Computed values

We ran r²SCAN on PtSe (R-3m) and found that its computed band gap is 0.00 eV.

When AlTiTaO6 (P21212) is calculated with r²SCAN, the density is 6.44 g/cm³, the energy above competing phases is 8 meV/atom and the cohesive energy is 6.92 eV/atom.

When RbAlSiTe4 (I222) is calculated with r²SCAN, the net moment is 0.00 μB per atom.

We ran r²SCAN on InZrN (P3m1) (no spin) and found that its volume is 16.8 Å³ per atom.

We ran r²SCAN+rVV10 on PtSnO (P-1) and found that its energy of formation is -1.12 eV per atom.

When CsFeO2 (P213) is calculated with r²SCAN+U, the largest atomic moment is 3.66 μB, the magnetisation is 0.00 T and the lead of parallel spins over the best other order is -365 meV per magnetic atom. Experimentally, CsFeO2 (Pbca) has an ordered moment of 3.9 μB (for Fe, neutron powder diffraction).

When K3Na2Sr3Nb4Mo4O24 (P-43m) is calculated with r²SCAN, the density is 5.21 g/cm³, the energy above competing phases is 22 meV/atom, the cohesive energy is 5.81 eV/atom and the states at Fermi level is 0.16 per eV per atom.

We ran r²SCAN+rVV10 on Fe5S8 (P4332) and found that its computed band gap is 0.00 eV.

We ran r²SCAN on PtSi3 (P-3m1) and found that its density is 6.59 g/cm³, its energy above competing phases is 19 meV/atom, its cohesive energy is 5.25 eV/atom and its states at Fermi level is 0.16 per eV per atom.

When the (10-12) surface of TcAlC2 (P63/mmc) is calculated with r²SCAN, the surface energy is 2.79 J/m².

When Mn2VS3 (R-3c) is calculated with r²SCAN+rVV10, the energy of formation is -1.17 eV per atom.

When Rb2TlGaS4 (I-42m) is calculated with r²SCAN, the net moment is 0.00 μB per atom.

We ran r²SCAN on Cu4O (P2/m) and found that its largest atomic moment is 0.58 μB, its magnetisation is 0.00 T, its size of the spin polarisation at Fermi level is 0.00 % and its lead of parallel spins over the best other order is -36.3 meV per magnetic atom.

When BaCaRe2O6 (Pmc21) is calculated with HSE06, the computed least direct gap is 2.72 eV, the density is 8.56 g/cm³ and the energy above competing phases is 60 meV/atom.

When La2TiAu4O2 (Ccce) is calculated with r²SCAN, the density is 10.53 g/cm³, the cohesive energy is 5.19 eV/atom and the states at Fermi level is 0.198 per eV per atom.

When ZrTiGe2N5 (C2/m) is calculated with r²SCAN, the computed band gap is 0.00 eV.

We ran r²SCAN on La5Ni2 (C2/c) (temperature: 1060, phases: melt) and found that its density of the melt at 1060 K, by ab initio dynamics is 6.27 g/cm³, its mean diffusion coefficient of the melt's atoms at 1060 K, by ab initio dynamics is 1.8 10⁻⁵ cm²/s and its density of states at the Fermi level of the melt at 1060 K, by ab initio dynamics is 1.15 per eV and atom.

When Hf2Sn4Nb2O13 (P21) is calculated with r²SCAN, the energy of formation is -2.54 eV per atom.

When Ba4MnFeWSbO12 (P42mc) is calculated with r²SCAN, the largest altermagnetic splitting is 0.54 eV, the mean altermagnetic splitting is 0.152 eV and the lead of the best altermagnetic order over the best other is 9.1 meV per magnetic atom.

We ran r²SCAN on CaCuSn (P63/mmc) and found that its volume is 22.6 Å³ per atom.

We ran r²SCAN on Co2Hf2NbN5 (P1) and found that its lead of parallel spins over the best other order is -44 meV per magnetic atom.

We ran a fit to the RPA's screening (on r²SCAN's bands) on BaW2O7 (C2/c) and found that its inverse range of the screening is 1.38 Å⁻¹.

When SrCaFeNbO6 (C2/c) is calculated with r²SCANh, the net moment is 0.00 μB per atom.

We ran r²SCAN on the (102) facet of BaSO4 (barium sulphate) (P42/mcm) and found that its surface energy is 0.01 J/m².